First-principles data

HSE06 gives Ca1 P2 Zn2 (P3̄m1) a calculated minimum direct band gap of 1.88 eV, a mass per unit volume of 4.01 g cm⁻³ and a decomposition energy (negative if stable) of -108 meV atom⁻¹.

HSE06 gives Se3 Si2 Te1 (C2) a calculated minimum direct band gap of 2.79 eV.

HSE06 predicts that Lu1 O6 Pb2 Sb1 (R3) has a calculated minimum direct band gap of 4.13 eV.

HSE06 predicts that Fe1 P1 S1 (P2₁/c) has a calculated minimum direct band gap of 1.17 eV.

HSE06 gives Ca3 Ge1 Se4 (R3m) a calculated minimum direct band gap of 1.38 eV.

HSE06 gives O8 S3 (P1) a calculated minimum direct band gap of 6.52 eV.

HSE06 predicts that Al2 Bi2 O7 Sr1 (I4/mmm) has a calculated minimum direct band gap of 3.67 eV.

HSE06 predicts that B2 Be2 Na1 O6 Rb1 (P3̄m1) has a calculated minimum direct band gap of 4.86 eV, a mass per unit volume of 2.64 g cm⁻³ and a decomposition energy (negative if stable) of 124 meV atom⁻¹.

HSE06 gives Al2 Mg1 P2 (P6₃/mmc) a calculated minimum direct band gap of 2.19 eV.

HSE06 predicts that Na2ZrO3 (C2/m) has a calculated minimum direct band gap of 6.14 eV.

HSE06 gives CaAl2O4 (P21/m) a calculated minimum direct band gap of 6.92 eV, a mass per unit volume of 3.64 g cm⁻³ and a decomposition energy (negative if stable) of 0 meV atom⁻¹. Measurements on CaAl2O4 (orthorhombic) find a density of 2.98 g/cm³ (single crystal).

HSE06 predicts that O2 Rb3 S2 V1 (Fmm2) has a calculated minimum direct band gap of 3.32 eV.

HSE06 gives As3 Ga1 Si1 Zn1 (Cm) a calculated minimum direct band gap of 1.12 eV.

HSE06 predicts that SbN2F7 (Cm) has a calculated minimum direct band gap of 7.09 eV.

HSE06 gives half-Heusler LiZnN a calculated minimum direct band gap of 1.81 eV. In experiments on it, the band gap is 1.91 eV (at an unstated temperature).

HSE06 gives sulvanite-type Cu₃TaSe₄ a calculated minimum direct band gap of 2.98 eV.

HSE06 gives S4O11 (P1) a calculated minimum direct band gap of 6.65 eV.

HSE06 gives Ca1 F6 Na1 Y1 (P3) a calculated minimum direct band gap of 9.96 eV.

HSE06 predicts that Au1 Li3 Te2 (Ibam) has a calculated minimum direct band gap of 2.80 eV, a mass per unit volume of 5.34 g cm⁻³ and a decomposition energy (negative if stable) of 23 meV atom⁻¹.

HSE06 gives Bi1 O6 Rb2 Re1 (R3m) a calculated minimum direct band gap of 3.84 eV.

HSE06 predicts that Cs4 Cu2 Pd1 S6 (C2/m) has a calculated minimum direct band gap of 1.67 eV.

HSE06 predicts that Ca2 Cs2 O12 W3 (P2₁3) has a calculated minimum direct band gap of 6.25 eV.

HSE06 predicts that Zn(OH)2 (P-3m1) has a calculated minimum direct band gap of 4.71 eV.

HSE06 predicts that K7O2Br3 (I4/mmm) has a calculated minimum direct band gap of 2.18 eV.

r2SCAN+rVV10 gives Na1 Rb1 Se3 Zr1 (C2/c) a calculated minimum direct band gap of 1.89 eV.

HSE06 gives RaCaGe (P4/nmm) a calculated minimum direct band gap of 0.44 eV.

r²SCAN gives As1 Li1 O7 P2 (P1) a calculated minimum direct band gap of 5.04 eV.

HSE06 predicts that Cd1 Rb1 Se4 V1 (I4̄) has a calculated minimum direct band gap of 2.05 eV.

HSE06+D3 gives As1 In3 Se3 (P3m1) a calculated minimum direct band gap of 0.98 eV and a mass per unit volume of 5.91 g cm⁻³.

HSE06 gives H4 K2 Zn1 (Pnma) a calculated minimum direct band gap of 5.30 eV.

HSE06 predicts that Ba2B6O9(OH)4 (P21) has a calculated minimum direct band gap of 7.23 eV.

HSE06 gives Ge1 O6 Ti2 (C2/m) a calculated minimum direct band gap of 3.87 eV.